Simulation summary

DFT (r2SCAN) predicts that CsSc3O5 (Amm2) has a mean atomic volume of 16 Å³ per atom. DFT (r2SCAN) gives LaPd3Si (Imma) a mean atomic volume of 20 Å³ per atom. DFT (r2SCAN) predicts that Pb2GeO6 (Pbcn) has a mean atomic volume of 12 Å³ per atom. DFT (r2SCAN) gives ScNiAs (P6_3/mmc) a mean atomic volume of 16 Å³ per atom. DFT (r2SCAN) predicts that K4Sn2GeSi (I-4) has a mean atomic volume of 34 Å³ per atom. r²SCAN+rVV10 predicts that CoTa2Te6 (C2/m) has a mean atomic volume of 27 Å³ per atom. r²SCAN+rVV10 predicts that Ba3Bi2Se6 (C2/m) has a mean atomic volume of 33 Å³ per atom. r²SCAN+rVV10 gives TaVS4 (Pmc21) a mean atomic volume of 19 Å³ per atom. r²SCAN+rVV10 gives InGaBi2 (I-42d) a mean atomic volume of 35 Å³ per atom. DFT (LDA) gives δ-titanium mononitride a mean atomic volume of 9 Å³ per atom. When TiN (Fm-3m) is measured, the volume is 9.51 Å³/atom (diffraction). r²SCAN+U gives brannerite-type manganese(II) metavanadate (C2/m) a mean atomic volume of 11 Å³ per atom. When it is measured, the volume is 11.39 Å³/atom (diffraction). r²SCAN+rVV10 gives RaLa2SnOS (P4/nmm) a mean atomic volume of 30 Å³ per atom. DFT (r2SCAN) predicts that LaMg8 (I4/mmm) has a mean atomic volume of 25 Å³ per atom. r²SCAN+rVV10 predicts that Sn2SbTe (P4/nmm) has a mean atomic volume of 30 Å³ per atom. DFT (r2SCAN) gives Na14LiCuSi16O16N16 (P1) (non-spin-polarized) a mean atomic volume of 12 Å³ per atom. DFT (r2SCAN) gives TaO(PO4) (P4/n) a mean atomic volume of 12 Å³ per atom. In experiments on TaO(PO4) (P21/c), the volume is 14.08 Å³/atom (diffraction). rev-vdW-DF2 predicts that BOI (Pnma) has a mean atomic volume of 23 Å³ per atom. DFT (r2SCAN) gives K6AgPt2(HSO3)(SO3)3Cl4 (P1) a mean atomic volume of 19 Å³ per atom. DFT (r2SCAN) gives Zr4TaMoC2N2 (Pmma) a mean atomic volume of 14 Å³ per atom. DFT (r2SCAN) predicts that Sc3Ti5SbO16 (C2/m) has a mean atomic volume of 13 Å³ per atom. DFT (r2SCAN) gives Mg7Pt23Au4 (Cmmm) a mean atomic volume of 15 Å³ per atom. DFT (r2SCAN) gives LaIr5 (Imma) a mean atomic volume of 18 Å³ per atom. Measurements on LaIr5 (P6/mmm) find a volume of 17.68 Å³/atom (diffraction). DFT (r2SCAN) gives Mg2Ti4N3 (R-3m) a mean atomic volume of 13 Å³ per atom. DFT (r2SCAN) predicts that Ba4Zr3TeO12 (Im-3m) has a mean atomic volume of 15 Å³ per atom. DFT (r2SCAN) gives Ni3PdPt6B (Cmcm) a mean atomic volume of 14 Å³ per atom. optB86b-vdW predicts that Mg2Nb2CSe2Cl2 (P-3m1) has a mean atomic volume of 18 Å³ per atom. DFT (r2SCAN) predicts that CaYHf2N4 (R-3m) has a mean atomic volume of 13 Å³ per atom. r²SCAN+rVV10 predicts that full-Heusler Ru2TaGa has a mean atomic volume of 14 Å³ per atom. DFT (r2SCAN) predicts that Cu2Cr3IrSe8 (P4_332) has a mean atomic volume of 20 Å³ per atom. DFT (r2SCAN) predicts that TiVSb4 (P4/mcc) has a mean atomic volume of 21 Å³ per atom. r²SCAN+rVV10 predicts that ScHf6N8 (Fm-3m) has a mean atomic volume of 12 Å³ per atom. DFT (r2SCAN) predicts that Li18CaMg2Hf6Zr6N24 (C2/m) has a mean atomic volume of 11 Å³ per atom.